Compound & Space group & Functional & Mean atomic volume at room temperature including lattice vibrations from r2SCAN with a Hubbard U correction [Å^3/atom] & experiment \\
\hline
orthorhombic MnSO4 (manganese sulfate) & No. 63 & r2SCAN+U, at 300 K with vibrations & 12.32 & volume 12.09 Å³/atom (diffraction) \\